Computed values

Task: estimate the r2SCAN+rVV10 result for eta carbide (Fe2C).
Answer: E_f 0.18 eV per atom
Experiment gives Fe2C (phase not stated) a formation enthalpy of 20.6 kJ/mol (298 K).

Task: estimate the r²SCAN result for hexagonal LaF3 (lanthanum(III) fluoride) in P6_3/mmc.
Answer: E_f -4.49 eV per atom
When LaF3 (P-3c1) is measured, the formation enthalpy is -1699.5 kJ/mol (298 K).

Task: estimate the r2SCAN+rVV10 result for hexagonal Cu3Sr4Si in P-6m2.
Answer: calculated density 3.83 g/cm³, formation energy with respect to competing phases 9 meV per atom, E_coh 3.32 eV per atom and density of states at the Fermi energy 0.58 per eV per atom

Task: estimate the DD-r2SCANH result for orthorhombic Ca(N3)2 (calcium diazide) in Fddd.
Answer: DD-r²SCANH direct–fundamental gap difference E_g,dir − E_g 0.00 eV

Task: estimate the HSE result for rhombohedral GaCdPS in R3m.
Answer: calculated band-gap energy 2.20 eV

Q: What does r²SCAN give for monoclinic MnSbO4 in P2_1/c?
A: The V/N is 10.9 Å³ per atom.

Q: What does r²SCAN give for cubic Ir6Sr4O19 in I23?
A: The B_0 is 112 GPa.

Q: What does r²SCAN give for Nd2Fe15Co2 in R-3m (remark: 4f levels left out)?
A: The calculated band-gap energy is 0.00 eV.

Task: estimate the Boltzmann equation in r2SCAN+U result for triclinic VNb4O12 in P1.
Answer: κ_C/(κ_P + κ_C) at room temperature (r2SCAN+U phonon BTE) 14.15 % and r2SCAN+U BTE mode-averaged phonon linewidth normalized by frequency at room temperature 3.08 %

Task: estimate the r2SCAN, quasi-harmonic to first order result for trigonal MgCa2BaSi2O8 in P-3.
Answer: r²SCAN orientation-averaged coefficient of linear thermal expansion at room temperature 10.1 10⁻⁶/K, r2SCAN average linear TEC in the range 300–1000 K 11.6 10⁻⁶/K, average Grüneisen parameter at room temperature (r2SCAN) 1.40 and thermal pressure coefficient αK_T at room temperature calculated with r²SCAN 3.38 MPa/K

Task: estimate the BSE on r2SCAN result for monoclinic In3YS6 in P2_1/m (element: S, site: S6).
Answer: energy of the first S K-edge peak below the conduction band minimum (BSE) -3.9 eV and linear dichroism at the S 1s absorption edge 0.09 Mb

Task: estimate the r²SCAN result for the (103) surface of Ba2CaCu2HgO6 in P4/mmm.
Answer: surface formation energy 0.86 J m-2

Q: What does r2SCANh give for tetragonal Nb2Ti2SrO6 in P4/mmm?
A: The net magnetic moment μ is 0.00 μB/atom.

Task: estimate the Boltzmann equation in r2SCAN+U+rVV10 result for rhombohedral ZrGeO3 in R-3.
Answer: κ_C/(κ_P + κ_C) at room temperature (r2SCAN+U phonon BTE) 4.88 %, lattice thermal conductivity along the least conductive direction at room temperature (BTE, r2SCAN+U) 2.21 W/(m·K), ratio of maximum to minimum directional lattice thermal conductivity at room temperature from the Boltzmann transport equation with r2SCAN+U 3.78 and average lattice thermal conductivity at room temperature from the Boltzmann transport equation with r2SCAN+U 6.32 W/(m·K)

Task: estimate the r2SCAN+DMFT at 600 K with a fixed double counting, paramagnetic, with an assumed rate for phonons result for Fe4RhGe in P4/mmm.
Answer: ρ_DMFT(600 K) 122 μΩ cm and S (DMFT, 600 K) 5.5 μV/K

Q: What does r2SCAN's bands fitted to HSE06's (with spin-orbit coupling) give for tetragonal In2MgGeN4 in I-42m?
A: The band gap used in the calculation (HSE06 with spin-orbit coupling) is 1.98 eV.

Q: What does Kwant, on bands from HSE06 with spin-orbit coupling give for tetragonal CuRb2Br5 in I4mm (remark: for an indirect gap, without phonons)?
A: The tunneling current density at 0.3 V reverse bias is 2.8 log₁₀ of A/cm².

Task: estimate the r2SCAN, from the Fermi surface result for tetragonal Al8Cu4Lu in I4/mmm.
Answer: average plasma frequency 4.49 eV

Task: estimate the r²SCAN result for trigonal V6C2N in P-31m.
Answer: E_f -0.75 eV per atom

Task: estimate the r²SCAN result for the (130) surface of La3ZnO in Cmcm.
Answer: work function φ 2.66 eV

Task: estimate the r²SCAN result for triclinic ordered CuIn0.5Al0.5Se1.5S0.5 in P1.
Answer: V/N 22.2 Å³ per atom

Task: estimate the Boltzmann equation in PET-MAD, on a structure that the potential relaxed and DFT didn't result for orthorhombic PtPb2O6 in Pnnm (temperature: 300).
Answer: MLIP-predicted mean relative line width of the phonon modes at room temperature from the Peierls-Boltzmann equation 2.27 %, coherence (tunnelling) conductivity normalised to total κ_L at room temperature (BTE, MLIP force constants) 7.41 %, MLIP-BTE ratio of four-phonon to total scattering for heat-conducting modes at room temperature 10.5 % and Λ_50 at room temperature (phonon BTE, MLIP) 15.8 nm

Task: estimate the r²SCAN result for tetragonal Ru2Si3 in P-4c2.
Answer: V/N 13.7 Å³ per atom
In the lab, it shows a volume of 13.47 Å³/atom (diffraction).

Q: What does r²SCAN give for tetragonal Al2SeS2 in I4_1md?
A: The shear modulus is 23 GPa and the E-modulus is 55 GPa.

Q: What does HSE give for Cu2BeSnSe4 in I-4?
A: The calculated band-gap energy is 1.20 eV.

Q: What does HSEsol give for monoclinic Mo4Sr7O19 in C2/m?
A: The E_f is -2.67 eV per atom.

Task: estimate the r2SCAN+rVV10 result for orthorhombic MnNdCsS3 in Cmcm (remark: 4f moments left out).
Answer: net magnetic moment μ 0.00 μB/atom

Q: What does HSE06 with independent particles give for CuAu-ordered Ga0.5Al0.5As (wavelength: 589)?
A: The electronic dielectric constant ε_∞ (HSE06, IPA) is 8.81.

Task: estimate the r²SCAN result for cubic AgNi3N in Pm-3m.
Answer: maximum local magnetic moment 0.37 Bohr magnetons, volume magnetization μ_0M 0.26 T, abs((N_↑ − N_↓)/(N_↑ + N_↓)) at E_F 54 % and lowest energy among non-FM spin configurations, referenced to FM 13 meV per magnetic atom

Q: What does r2SCANh give for rhombohedral MgZrO3 (magnesium zirconium trioxide) in R3c?
A: The V/N is 11.4 Å³ per atom.

Task: estimate the r²SCAN result for orthorhombic ZnCu2GeSe2S2 in Pmn2_1.
Answer: ε_elec from r2SCAN 8.73

Q: What does anisotropic Eliashberg theory in PBEsol give for ThSi2-type yttrium disilicide?
A: The T_c (aniso. Eliashberg) is 4.1 K.